DFT-HSE06 run on orthorhombic BTe [Fmm2] finished: computed band gap = 2.0 eV
r²SCAN+D3(BJ) run on monoclinic C6H5NO3 [P21/m] finished: volume = 10 Å³/atom; vs experimental value: volume 9.91 Å³/atom (125 K, diffraction)